Computed values

DD-RSH-CAM with spin-orbit coupling run on SrCaO4 (P4/mmm, #123) finished: calculated band gap = 6.91 eV
TASK run on Ba2ZrS4 (I4/mmm) finished: calculated band gap = 1.33 eV
HSE06 hybrid DFT run on lanthanum arsenate (LaAsO4) (I4_1/amd, #141) finished: calculated band gap = 6.10 eV
HSE06 hybrid DFT run on α-germanium telluride (R3m, #160) finished: calculated band gap = 0.75 eV [lab value: band gap 0.6 eV (distorted rock salt)]
r2SCAN meta-GGA run on skutterudite cobalt triarsenide finished: calculated band gap = 0.18 eV [lab value: band gap 0.18 eV (skutterudite, polycrystal, hot-pressed, thermal gap from resistivity)]
HSE06+D3 run on BiSb3Te6 (R3m, #160) finished: calculated band gap = 0.27 eV [lab value: BiSb3Te6 (alloy, R-3m): band gap 0.17 eV (FTIR absorption edge)]
HSE06 hybrid DFT run on AgC2O2 (P2_1/c, #14) finished: calculated band gap = 2.78 eV
HSE06 hybrid DFT run on In2BeS4 (I-42m, #121) finished: calculated band gap = 2.79 eV
r²SCAN+rVV10 run on Pd3LaSe4 (Pm-3n, #223) finished: calculated band gap = 0.00 eV
HSE06 hybrid DFT run on GaSrAsO (P6_3mc, #186) finished: calculated band gap = 2.13 eV
r2SCAN meta-GGA run on scandium monogermanide (ScGe) (Cmcm, #63) finished: calculated band gap = 0.00 eV
HSE06 hybrid DFT run on monoclinic zinc diarsenide finished: calculated band gap = 0.92 eV [lab value: band gap 0.92 eV]
DD-RSH-CAM with spin-orbit coupling run on GaYO3 (R-3, #148) finished: calculated band gap = 6.97 eV
HSE06 hybrid DFT run on arsenic pentasulfide (As2S5) (P2_1/c, #14) finished: calculated band gap = 2.69 eV [lab value: As2S5 (amorphous): optical gap 2.2 eV (optical absorption edge)]
DD-r²SCANH with spin-orbit coupling run on HgMg4S5 (Cmc2_1, #36) finished: calculated band gap = 4.15 eV
r2SCAN meta-GGA run on Y2CF2 (P-3m1, #164) finished: calculated band gap = 1.43 eV
r2SCAN meta-GGA run on SmAg3Se3 (R-3) (remark: 4f levels left out) finished: calculated band gap = 1.12 eV
HSE06 hybrid DFT run on CaBi2Te4 (R-3m) finished: calculated band gap = 1.11 eV
r2SCAN meta-GGA run on CsAsCl4 (P21) finished: calculated band gap = 3.15 eV
HSE06 hybrid DFT run on lithium tetracyanoborate (LiBC4N4) (P-43m, #215) finished: calculated band gap = 8.10 eV
HSE06 hybrid DFT run on ZnCdSeS (I2_12_12_1, #24) finished: calculated band gap = 2.16 eV [lab value: Cd0.5Zn0.5S0.5Se0.5 (wurtzite, P63mc): band gap 2.45 eV (film, 300 K, optical transmission)]
r2SCAN meta-GGA run on β-magnesium molybdate (C2/m, #12) finished: calculated band gap = 4.11 eV [lab value: optical gap 4.97 eV (the energy at which the edge's Urbach tails converge, from 100 to 500 K, by optical absorption, on a single crystal)]
HSE06 hybrid DFT run on magnesium metagermanate ilmenite finished: calculated band gap = 5.63 eV [lab value: MgGeO3 (Pbca): optical gap 5.68 eV (polycrystal, 295 K, diffuse reflectance)]
HSE06 hybrid DFT run on Lu3Ga5O12 (Ia-3d) finished: calculated band gap = 5.21 eV [lab value: optical gap 5.53 eV (295 K, absorption onset)]
HSE06 hybrid DFT run on TaCu3Te2Se2 (Cmm2, #35) finished: calculated band gap = 1.82 eV
r2SCAN meta-GGA run on PdTiZr (Amm2, #38) finished: calculated band gap = 0.00 eV
HSE06 hybrid DFT run on ZnGa4As4S (R3m) finished: calculated band gap = 1.35 eV
r2SCAN meta-GGA run on Pt2CsS3 (R-3m, #166) finished: calculated band gap = 1.48 eV
evGW0 run on Ca2Ge3O8 (C2/m) finished: calculated band gap = 6.15 eV
HSE06 hybrid DFT run on Ba5Ce4ZrO15 (C2/m) finished: calculated band gap = 4.39 eV
DD-r²SCANH run on ZnSmPO (R-3m, #166) (remark: 4f levels left out) finished: calculated band gap = 2.19 eV
r²SCANh run on Ga2Mg2Te5 (P-3m1, #164) finished: calculated band gap = 0.88 eV